We ran PBEsol+D3(BJ) on LaSO (space group Cmce) (-1.2% biaxial strain in the (010) plane) and found that its calculated smallest direct gap is 1.912 eV.
We ran GW (G0W0 from r2SCAN) on Ge2 Si7 Sn5 (space group #160) (at 3 GPa) and found that its calculated smallest direct gap is 0.611 eV.
When LuAgS2 (space group I41md) is calculated with SCAN, the calculated smallest direct gap is 2.449 eV.
We ran HSE on the tin platinum selenide SnPtSe4 (space group #74) and found that its calculated smallest direct gap is 1.094 eV.
Experimentally, Ge1 Hg2 Te4 (I-4) has a band gap of 0.4 eV (polycrystal, Goldsmid-Sharp estimate from the measured Seebeck maximum). When Ge1 Hg2 Te4 (space group #121) is calculated with SCAN0, the calculated smallest direct gap is 1.715 eV and the median energy of the optical transitions is 4.375 eV.
When Mg2MnN3 (space group P-1) is calculated with SOGGA11 (remark: doubtful: the gap is so narrow that the bands may be crossed or inverted), the calculated smallest direct gap is 0.146 eV.
When the titanium gallium fluoride TiGa2F8 (space group #12) is calculated with LDA, the calculated smallest direct gap is 2.292 eV.
When the beryllium arsenide BeAs2 (space group #15) (at 16 GPa) is calculated with HSE, the calculated smallest direct gap is 1.022 eV and the hole mass (harmonic mean over directions) is 0.205 m_e.
Experimentally, unstrained Te (P3221) has a band gap of 0.33 eV. We ran HSE on Te (space group #152) (+5.4% shear, axes [11-20] and [1-100]) and found that its calculated smallest direct gap is 0.962 eV, its energy relative to the unstrained cell is 2.232 meV/atom and its shear stress is 0.359 GPa.
When the zinc hafnium oxide ZnHfO3 (space group #167) is calculated with LDA, the calculated smallest direct gap is 3.447 eV.
When C2H6Hg (space group #14) is calculated with DD-RSH-CAM, the calculated smallest direct gap is 6.658 eV.
We ran PBEsol+D3(BJ) on the tin carbide SnC (space group #160) and found that its calculated smallest direct gap is 0.854 eV.
When PdN2F14 (space group I4/m) is calculated with r2SCAN+rVV10, the calculated smallest direct gap is 2.912 eV.
We ran HSE on Hg1 Se1 Te4 Zn4 (space group #1) (under biaxial strain of +0.8% in the (001) plane) and found that its calculated smallest direct gap is 1.521 eV, its energy relative to the unstrained cell is 0.750 meV/atom and its mean in-plane stress, positive in tension is 0.617 GPa.
When Cd1 Hg2 S1 Se2 (space group #44) is calculated with PBE0, the calculated smallest direct gap is 1.007 eV.
When Al8 As3 P4 Sb1 (space group #156) is calculated with r²SCAN, the calculated smallest direct gap is 0.905 eV.
When Sn2TiS6 (space group P-31m) is calculated with HSEsol, the calculated smallest direct gap is 1.093 eV.
We ran GGA-PBEsol on Al1 As3 Ga4 Sb2 (space group #44) and found that its calculated smallest direct gap is 0.186 eV.
When scheelite-type RbReO4 (+3% equibiaxial strain in (100), other strain components zero) is calculated with HSE, the calculated smallest direct gap is 5.846 eV.
We ran evGW0@r2SCAN on Ge1 Li1 Na1 O6 Te1 (space group #146) (under biaxial strain of +2% in the (0001) plane) and found that its calculated smallest direct gap is 6.346 eV.
When the scandium copper silver telluride Sc2CuAgTe4 (space group #46) is calculated with r2SCAN0, the calculated smallest direct gap is 1.956 eV.
We ran PBEsol0 on Mg2 Se3 Te1 Zn2 (space group #156) and found that its calculated smallest direct gap is 2.228 eV.
We ran DD-r2SCANH on C8H7BrS2 (space group #2) and found that its calculated smallest direct gap is 3.354 eV.
When K2CdTiO4 (space group I-4) is calculated with vdW-DF-C09, the calculated smallest direct gap is 3.350 eV.
Experiment gives Hf3N4 (I-43d) a band gap of 1.8 eV (cubic (c-Hf3N4)). When cubic Hf3N4 is calculated with GW (G0W0 from PBEsol), the calculated smallest direct gap is 1.698 eV.
We ran HSE on Be2 Cd5 S1 Te6 (space group #8) and found that its calculated smallest direct gap is 1.804 eV.
When S3 Sb2 (Pnma) is measured, the smallest direct gap is 1.72 eV (single crystal, optical absorption). We ran LDA on S3 Sb2 (space group #11) and found that its calculated smallest direct gap is 0.967 eV.
We ran SCAN on Cl1 F6 K1 (space group #166) (under biaxial strain of +1.6% in the (11-20) plane) and found that its calculated smallest direct gap is 3.637 eV.
When thortveitite-type Sc2Si2O7 (at 3 GPa) is calculated with HSE, the calculated smallest direct gap is 6.661 eV and the hole mass (harmonic mean over directions) is 2.869 m_e.
When the indium gallium aluminum phosphide In2Ga3Al2P7 (space group #160) ([1-100] axis strained uniaxially by +1.5%) is calculated with optB88-vdW, the calculated smallest direct gap is 1.007 eV.
When the chromium sulfide CrS2 (space group #42) is calculated with rev-vdW-DF2, the calculated smallest direct gap is 0.951 eV.
We ran rVV10 on C16H30Si2 (space group #2) (at 1.5 GPa) (remark: doubtful: the cell isn't fully relaxed) and found that its calculated smallest direct gap is 3.533 eV.